| Crystal | Space group | System | Theory | Remark | Result | measured |
|---|---|---|---|---|---|---|
| KMgCuSe2 | P2/c | - | DD-r²SCANH | - | calculated lowest direct bandgap 4.239 eV | - |
| ordered GaSb0.75P0.25 | P-43m | -4.5% uniaxial strain along [111] | HISS | doubtful | calculated lowest direct bandgap 0.934 eV | - |
| ordered In0.5Al0.5P | P3m1 | +1.5% biaxial strain in the (0001) plane | DD-RSH-CAM | - | calculated lowest direct bandgap 2.242 eV | In0.5Al0.5P (alloy, F-43m): smallest direct gap = 2.61 eV (film, 6e+17 carriers per cm³, p-type cladding layer in laser structure, photoreflectance) |
| Rb2CaCl2Br2 | I4/mmm | - | r2SCAN | - | calculated lowest direct bandgap 5.223 eV | - |
| Ca3N2 | P-3m1 | - | HSE06 | - | calculated lowest direct bandgap 2.896 eV | Ca3N2 (α, anti-bixbyite, Ia-3): band gap = 1.55 eV |
| BaNiO3 | P63mc | +1.5% uniaxial strain along [11-20] | optB86b-vdW | - | calculated lowest direct bandgap 1.249 eV | - |
| InGaAlAs3 | Cc | - | vdW-DF-cx | - | calculated lowest direct bandgap 0.579 eV | - |
| NaAlSbH | P6_3mc | on the lattice of NaAlAsH | evGW0@r²SCAN | - | calculated lowest direct bandgap 3.806 eV | - |
| Pb3S2Se | C2/c | -0.8% biaxial strain in the (001) plane | r²SCAN+rVV10 | - | calculated lowest direct bandgap 0.558 eV | - |
| SrThCl6 | R-3 | +0.75% shear strain between [11-20] and [0001] | MS0 | - | calculated lowest direct bandgap 5.281 eV | - |
| HfSi5C6 | R3 | - | GFN1-xTB (tight binding) | - | calculated lowest direct bandgap 1.616 eV | - |
| YScIn2N4 | R3m | - | HSE06 | - | calculated lowest direct bandgap 2.481 eV | - |
| Pb3Sn2SeTe4 | R-3m | +1.6% biaxial strain in the (11-20) plane | HSE06 | - | calculated lowest direct bandgap 0.704 eV; ΔE vs. the undeformed cell 4.464 meV per atom; mean in-plane stress σ_∥ (positive = tensile) 1.335 GPa | - |
| Ba3HfZr2O9 | P-3m1 | - | LAK | - | calculated lowest direct bandgap 4.271 eV | - |
| Ca2CdSO6 | R-3 | - | HSE06 | - | calculated lowest direct bandgap 4.051 eV | - |
| GaAl2N3 | Imm2 | at 9 GPa | HSE06 | - | calculated lowest direct bandgap 4.673 eV | GaAl2N3 (alloy, P63mc): band gap = 4.87 eV (film, optical transmittance and reflectance) |